Calculated properties

Compound	Space group	System	Method	Remark	Result	measured
beta-Sn	No. 141	(001) biaxial strain, ε = +3%	CHGNet 0.3.0 (machine-learned potential)	-	energy relative to the unstrained structure 4.601 meV atom⁻¹; mean biaxial stress (tension positive) 0.729 GPa	-
6H-SiC	P63mc	started as P63mc (form 2)	GFN1-xTB (tight binding)	-	V/N 11.3 Å3/atom	volume 10.36 Å³/atom (6-layer polytype, diffraction)
PtCuAl$_2$	No. 123	-	r²SCAN	-	formation energy -0.62 eV per atom	-
wurtzite ZnTe	P63mc	-	r²SCAN	without LO-TO splitting	highest-frequency Γ mode without LO–TO splitting 176 cm^-1	ZnTe (zinc blende, F-43m): highest zone-centre phonon 177 cm⁻¹ (single crystal, 300 K, off-resonance Raman)
zinc-blende GaSb	F-43m	+1% uniaxial strain along [111]	PBE0	-	theoretical lowest direct bandgap 0.879 eV	unstrained GaSb (zincblende, F-43m): band gap 0.67 eV (300 K)
Ta4WVC6	P3m1	-3.6% biaxial strain in the (0001) plane, other dimensions held	PBE	-	average DOS within approximately ±0.4 eV of the Fermi level 0.353 states/eV per atom; energy relative to the unstrained structure 72.66 meV atom⁻¹; mean biaxial stress (tension positive) -32.17 GPa	-
beta-quartz GeO$_2$	No. 180	-	PBEsol	-	conduction-band effective mass 0.39 m0	-
AgNbO$_2$S	No. 46	-	RPBE	-	theoretical band gap 1.13 eV	-